Computed values

Compound  Space group  Case  Theory  Remark  Result  experimental value
CaLaBi  I4/mmm  superlattice, 1/1 stacking  DFT (PBE)  -  calculated bandgap 0.00 eV  -
Pd3CoSe2Te2  P3m1  -  AM05  -  calculated bandgap 0.00 eV  -
WMoSe2S2  P-6m2  2 + 2 superlattice  GLLB-SC  doubtful  electron effective mass 0.52 m_0  -
cubic zirconium mononitride  -  -  DFT (PBEsol)  -  volume per atom 11.7 Å³ per atom  volume = 11.99 Å³/atom (diffraction)
ScTlS2  R-3m  -  HSEsol  -  calculated bandgap 1.20 eV  ScTlS2 (P63/mmc): band gap = 1.51 eV (optical)
VGeSi  F222  -  optB88-vdW  -  calculated bandgap 0.00 eV  -
ordered Hf0.5Ti0.5Si  Cmmm  -  DFT (PBEsol)  -  crystallographic density Dx 7.478 g cm⁻³; average nearest-neighbor distance ⟨dNN⟩ 2.630 Å; cell parameter a 3.746 Å; cell length b 4.421 Å; unit cell dimension c 7.575 Å; mean separation ⟨d⟩ between silicon and its 12 closest neighbors 2.825 Å  -
bismuth triselenide  -  atomically thin sheet, double layer, interlayer rotation 180°, Se–Se eclipsed across the interface  PBE+D3  -  electron affinity (EA) 5.09 eV  -
ordered In0.5Ga0.5S0.5Se0.5  -  atomically thin sheet  r2SCAN+D3(BJ)  doubtful  electron affinity (EA) 3.84 eV  -
Co2NiIrAl4  P4/mmm  1 + 1 superlattice  PET-OMat-S (machine-learned potential)  -  G_Hill 73.55 GPa; polycrystalline Young's modulus (Hill) 194.2 GPa; elastic stiffness constant C11 314.6 GPa; elastic stiffness constant C12 66.54 GPa; elastic stiffness constant C13 164.2 GPa; elastic stiffness constant C33 204.3 GPa  -
Ta2CN  P-6m2  4 + 4 superlattice  MACE-MPA-0 (machine-learned potential)  -  volume per atom 11.2 Å³ per atom  -
zirconium carbosulfide MAX phase  -  -  DFT-LDA  -  calculated bandgap 0.00 eV  band gap = 0 eV (211 MAX phase, hexagonal, metallic, no gap)
Pt2STe  -  sheet, two layers, parallel, S over Pt  PBE+D3(BJ)  -  density of electronic states g(E) within roughly 0.2 eV on either side of the Fermi level 0.575 states/eV per atom; adhesion energy between the two layers 0.674 J/m2  -
zirconium(IV) sulfide  -  atomically thin sheet, double layer, interlayer rotation 180°, S–S eclipsed across the interface  HSE06 hybrid DFT  -  electron affinity (EA) 5.30 eV  -
molybdenum ditelluride  -  atomically thin sheet, 2L, parallel orientation, Te eclipsing Te  DFT-LDA  -  ionization potential (IP) 5.07 eV  -
tungsten disulphide  -  atomically thin sheet  PET-MAD-S 1.6+D3(BJ) (machine-learned potential)  -  formation enthalpy -0.92 eV/atom  -
PtNiGeSi  Pm  -  DFT (PBEsol)  -  volume per atom 14.0 Å³ per atom  -
C15 YNi2  -  -  DFT (PBEsol)  -  formation enthalpy -0.44 eV/atom  -
Ag  C2/m  -  PET-OMAD-S (machine-learned potential)  -  volume per atom 16.6 Å³ per atom  Ag (Fm-3m): volume = 17.05 Å³/atom (293 K, diffraction)
PdPtGeSi  Pc  superlattice, 2/2 stacking  MACE-MPA-0 (machine-learned potential)  -  volume per atom 15.8 Å³ per atom  -
ordered Cd0.25Hg0.25Zn0.5S0.5Se0.5  P3m1  superlattice, 3/3 stacking  r2SCAN meta-GGA  -  formation enthalpy -0.68 eV/atom  -
SnPbGe2P2As2  Cm  1 + 1 superlattice  DFT (PBE)  -  density of electronic states g(E) within roughly 0.4 eV on either side of the Fermi level 0.305 states/eV per atom  -
Cu2MnSnSe2S2  Fmm2  1 + 1 superlattice  RPBE  -  net magnetization 0.61 μB/atom  -
ordered Ga1.5Al0.5NSb  Cm  -  DFT (PBEsol)  -  formation enthalpy -0.16 eV/atom  -